Computed values

At the PBEsol level, RaRhF<sub>6</sub> [R-3m] (remark: without LO-TO splitting) shows an ω<sub>max</sub>(Γ) of 583 cm^-1.
At the HSE06 level, the (001) surface plane of K<sub>4</sub>InBr<sub>5</sub> [I4/m] (9.8 Å film) shows an electron affinity (EA) of 1.54 eV.
According to r2SCAN, Ga<sub>3</sub>AlN<sub>3</sub>As [Pm] has a density of states N(E) averaged over approximately E<sub>F</sub> ± 0.4 eV of 0.039 states/eV per atom.
At the HSE06 level, the point defect Ge<sub>Si</sub> (site 1 of 6) in PtSi<sub>3</sub>As<sub>2</sub> [P1] (1 in 18) (remark: doubtful: it includes the strain energy of another functional's geometry) shows a substitution energy E<sub>sub</sub> of 0.25 eV.
According to HSE06+D3(BJ), the point defect Bi<sub>Zr</sub> (site 2 of 3) in Zr<sub>3</sub>S<sub>2</sub>Te<sub>4</sub> [P3m1] (1 in 12) has a density of states N(E) averaged over approximately E<sub>F</sub> ± 0.4 eV of 0.147 states/eV per atom.
At the r2SCAN level, the point defect Bi<sub>Hg</sub> in HgZn<sub>2</sub>S<sub>3</sub> [P2<sub>1</sub>] (1 in 4) shows an a of 3.879 Å, a b of 6.372 Å, a length of lattice vector c of 10.81 Å, a ⟨d⟩ from the doped site to its 4 NNs of 2.741 Å and an atomic volume change ΔΩ/Ω<sub>0</sub> of 2.292 %.
At the LDA level, the point defect Zr<sub>La</sub> in LaYBi [I4/mmm] (1 in 10) (remark: doubtful: it includes the strain energy of another functional's geometry) shows a substitution energy E<sub>sub</sub> of 0.59 eV.
At the MS1 level, BaPb<sub>4</sub>Te<sub>4</sub>S [Immm] (remark: doubtful) shows a harmonic mean of the directional hole effective masses of 0.230 m_e.
According to HSE12s, Pb substituting for Mg (12-fold site) in Mg2Si [Pnma] (1 in 16) has a density of states N(E) averaged over approximately E<sub>F</sub> ± 0.4 eV of 0.182 states/eV per atom.
According to rVV10, a sheet of ScSeCl [Pmmn] (2 layers) has a cleaving energy of 0.29 J m⁻².
At the BEEF-vdW level, Y substituting for Sc in Ba3Sc2ZrO9 [P-3m1] (1 in 4) shows a density of states N(E) averaged over approximately E<sub>F</sub> ± 0.4 eV of 0.868 states/eV per atom.
At the LDA level, the neutral point defect Mg<sub>i</sub> in MgCd<sub>5</sub>S<sub>2</sub>Te<sub>4</sub> [Cm] (24-atom cell, from the pure elements) (remark: doubtful: it includes the strain energy of another functional's geometry) shows an E<sub>form</sub> of 0.48 eV.
At the LDA level, a neutral N interstitial in In3Ga5N8 [Pm] (32-atom cell) shows a total spin moment m<sub>s</sub> of the cell of 0.999 μB and a maximum local spin moment of 0.408 μB.
According to PBEsol, a neutral N vacancy (site 5 of 6) in Zr2Ti3CrN6 [Amm2] (24-atom cell) has a density of states N(E) averaged over approximately E<sub>F</sub> ± 0.4 eV of 0.431 states/eV per atom, a spin polarization near the Fermi level of 2.31 %, a total spin moment m<sub>s</sub> of the cell of 4.924 μB and a maximum local spin moment of 2.400 μB.
At the r2SCAN+D3(BJ) level, O<sub>2</sub>I [P2<sub>1</sub>/c] shows an a of 7.742 Å, a b of 6.707 Å and a length of lattice vector c of 8.314 Å. Experimentally, it has a = 8.483, b = 6.696, c = 8.33 Å (diffraction, on the paper's own axes).
According to PBEsol, the point defect Bi<sub>Co</sub> in L10 CoPt [P4/mmm] (1 in 16) has an a of 2.685 Å, a length of lattice vector c of 3.711 Å, a ⟨d⟩ from the doped site to its 12 NNs of 2.780 Å and an atomic volume change ΔΩ/Ω<sub>0</sub> of 3.273 %.
According to PBEsol, the (010) surface of OsBiSe [P21/c] (9.6 Å film) has a calculated bandgap energy of 0.00 eV.
At the HSE06 level, the point defect Pt<sub>Ir</sub> (site 2 of 2) in RuIr<sub>3</sub> [I4/mmm] (1 in 24) shows a density of states N(E) averaged over approximately E<sub>F</sub> ± 0.4 eV of 0.672 states/eV per atom.
At the DD-RSH-CAM level, ordered Hf<sub>0.75</sub>Zr<sub>0.25</sub>S<sub>1.75</sub>Se<sub>0.25</sub> [Pm] shows a calculated largest spacing between adjacent energy levels near the Fermi level of 1.721 eV and a calculated HOMO-LUMO gap of 1.721 eV.
At the LDA level, the (100) surface plane of Mn<sub>2</sub>Ga<sub>5</sub> [P4/mbm] (4.3 Å film) (remark: doubtful: it includes the strain energy of another functional's geometry) shows a γ<sub>surf</sub> of 1.56 J m⁻².
According to BEEF-vdW, the (101) surface plane of Zr<sub>2</sub>Nb<sub>2</sub>Pd [I4/mmm] (9.8 Å film) has a density of states N(E) averaged over approximately E<sub>F</sub> ± 0.2 eV of 1.110 states/eV per atom.
At the r2SCAN level, a neutral Al interstitial in Sc4Pd2Al [R-3m] (28-atom cell) shows a density of states N(E) averaged over approximately E<sub>F</sub> ± 0.4 eV of 0.684 states/eV per atom.
According to SCAN, the (010) surface of Mg2SSe [Pmmn] (10.6 Å film) (remark: doubtful: it includes the strain energy of another functional's geometry) has a γ<sub>surf</sub> of 0.43 J m⁻².
According to r2SCAN, BaCaAg<sub>2</sub>TeSF<sub>2</sub> [Imm2] has a harmonic mean of the directional hole effective masses of 0.688 m_e.